## Rb3UNp2Se6 (C2/m)
r2SCAN+rVV10 results
absolute difference between majority- and minority-spin VBM energies: 2.23 eV
opposite-spin conduction band edge above the CBM: 0.49 eV

## tetragonal Ba₃In₂O₆ (I4/mmm)
HSE06 hybrid DFT results
calculated band gap Eg: 2.10 eV
experimental value: band gap 2.8 eV (tetragonal, powder)